{"compound": "LiHfIrGe", "space_group": "No. 216", "system": "+4.5% shear strain between [001] and [110]", "method": "LDA", "strain energy [meV atom⁻¹]": 10.43, "shear stress σ_s [GPa]": 5.130}
{"compound": "TiVMoSnS8", "space_group": "No. 10", "method": "PBEsol", "density of states N(E) averaged over approximately E_F ± 0.4 eV [states/eV per atom]": 0.557, "spin polarization near the Fermi level [%]": 34.25, "largest local magnetic moment (spin contribution) [μB]": 1.070}
{"compound": "Ba2Co3S5", "space_group": "No. 65", "method": "PBEsol", "remark": "not the ground state; doubtful: it relaxed to a cell whose proportions differ from the given one's by over 8%", "magnetization M [μB/atom]": 0.4}
{"compound": "Pt4PdAu", "space_group": "No. 10", "method": "OFR2", "mean atomic volume [Å³/atom]": 15}
{"compound": "GaMg2Ge", "space_group": "No. 160", "method": "LDA", "mean atomic volume [Å³/atom]": 21}
{"compound": "SnSi3", "space_group": "No. 8", "system": "-1.5% biaxial strain in the (001) plane", "method": "GFN1-xTB (tight binding)", "lowest optical phonon frequency at Γ (imaginary shown as negative) [cm-1]": 32.36}
{"compound": "KAgF2", "space_group": "No. 194", "system": "+3% biaxial strain in the (11-20) plane", "method": "LDA (VWN)", "calculated minimum vertical band gap [eV]": 1.745}
{"compound": "Hf2MoVN2", "space_group": "Pm", "method": "HSE06", "remark": "doubtful: it includes the strain energy of another functional's geometry", "heat of formation [eV atom⁻¹]": -0.9}
{"compound": "Si7C", "space_group": "No. 115", "system": "at 10 GPa", "method": "Tersoff (force field)", "remark": "doubtful: it relaxed to a cell whose proportions differ from the given one's by over 8%", "mean atomic volume [Å³/atom]": 16}
{"compound": "ZrTi2AgN", "space_group": "No. 123", "system": "+1% uniaxial strain along [110]", "method": "r²SCAN", "density of states N(E) averaged over approximately E_F ± 0.2 eV [states/eV per atom]": 0.789, "strain energy [meV atom⁻¹]": 1.063, "uniaxial stress (tension positive) [GPa]": 2.319}
{"compound": "Sr2HfPtO6", "space_group": "No. 12", "method": "GAM", "remark": "doubtful", "effective mass of electrons [m_0]": 0.49}
{"compound": "InAlWO6", "space_group": "No. 163", "system": "+1% biaxial strain in the (0001) plane", "method": "SCAN+rVV10", "strain energy [meV atom⁻¹]": 2.608, "⟨σ_∥⟩ (tension positive) [GPa]": 3.684}
{"compound": "V2MoCr", "space_group": "Fm-3m", "system": "+0.75% uniaxial strain along [110]", "method": "PBEsol", "mean atomic volume [Å³/atom]": 13}
{"compound": "Pd4Pt2Ge3", "space_group": "No. 38", "method": "r2SCAN+rVV10", "density of states N(E) averaged over approximately E_F ± 0.4 eV [states/eV per atom]": 0.225}
{"compound": "Ta5W3N8", "space_group": "No. 12", "method": "r2SCAN+SOC", "density of states N(E) averaged over approximately E_F ± 0.4 eV [states/eV per atom]": 0.353, "energy relative to the composition-weighted average of WN and TaN in their P63mc forms [meV atom⁻¹]": -13.50}
{"compound": "In2Al5Sb7", "space_group": "R3m", "method": "MACE-MPA-0 (machine-learned potential)", "heat of formation [eV atom⁻¹]": -0.1}
{"compound": "Mg2ZrPt4Ge", "space_group": "No. 123", "method": "rVV10", "mean atomic volume [Å³/atom]": 17}
{"compound": "B27 titanium monosilicide", "system": "+1.6% biaxial strain in the (100) plane, other dimensions held", "method": "PBEsol", "remark": "without LO-TO splitting", "highest-frequency Γ mode without LO–TO splitting [cm-1]": 439}
{"compound": "Mg2Zn2S3Te", "space_group": "No. 65", "system": "on the lattice of Mg2Cd2S3Te", "method": "PBEsol", "average nearest-neighbor distance [Å]": 2.685, "average Zn-site bond length (6 nearest neighbors) [Å]": 2.748}
{"compound": "wurtzite zinc telluride", "space_group": "No. 186", "system": "+2.25% shear strain between [0001] and [1-100]", "experiment": "ZnTe (P63mc): band gap = 2.3 eV (nanostructure, micro-photoluminescence of single nanowires at room temperature)", "method": "HSE06", "calculated band gap [eV]": 2.2}
{"compound": "Sr2Fe2OS2Cl2", "space_group": "No. 139", "method": "r2SCAN+SOC", "density of states N(E) averaged over approximately E_F ± 0.2 eV [states/eV per atom]": 0.331, "largest local magnetic moment (spin contribution) [μB]": 3.573, "max. abs. orbital moment on a single atom [μB]": 0.040}
{"compound": "Ta2Al", "space_group": "No. 69", "method": "r2SCAN+SOC", "density of states N(E) averaged over approximately E_F ± 0.2 eV [states/eV per atom]": 0.640, "average band velocity magnitude at E_F [10⁵ m/s]": 4.428}
{"compound": "FrNa2AsTe4", "space_group": "No. 121", "method": "r2SCAN+D3(BJ)", "remark": "doubtful", "direction-averaged optical dielectric constant": 5.457, "isotropically averaged refractive index n(λ → ∞)": 2.336}
{"compound": "LiRuF6", "space_group": "R-3", "method": "M11", "largest local magnetic moment (spin contribution) [μB]": 2.527}
{"compound": "P8Se3S", "space_group": "No. 8", "method": "rVV10", "B_0 [GPa]": 28}
{"compound": "AgPd", "space_group": "No. 156", "method": "PBEsol", "intrinsic resistivity at 300 K [micro-ohm cm]": 6}
{"compound": "Be2SSe", "space_group": "I-42d", "system": "+1.6% uniaxial strain along [100]", "method": "r²SCAN", "mean atomic volume [Å³/atom]": 16}
{"compound": "Ba6Sr2MgCa3", "space_group": "No. 44", "system": "-0.75% uniaxial strain along [100]", "method": "HSE06", "mean atomic volume [Å³/atom]": 55}
{"compound": "BaMgAl3", "space_group": "No. 119", "system": "-1% uniaxial strain along [100]", "method": "PBEsol+D3(BJ)", "density of states N(E) averaged over approximately E_F ± 0.2 eV [states/eV per atom]": 0.339, "strain energy [meV atom⁻¹]": 0.541, "uniaxial stress (tension positive) [GPa]": -0.769}
{"compound": "CsBa2TaO5", "space_group": "No. 71", "system": "on the lattice of RbBa2TaO5", "method": "DD-RSH-CAM", "calculated band gap [eV]": 5.9}
{"compound": "cadmium diarsenide (CdAs2)", "space_group": "No. 98", "system": "-2.25% uniaxial strain along [110], other dimensions held", "method": "HSE06", "lowest optical phonon frequency at Γ (imaginary shown as negative) [cm-1]": 52.36}
{"compound": "CaNi3ZnAl", "space_group": "No. 10", "system": "-0.5% uniaxial strain along [100]", "method": "PET-OMat-S (machine-learned potential)", "strain energy [meV atom⁻¹]": 0.150, "uniaxial stress (tension positive) [GPa]": -0.640}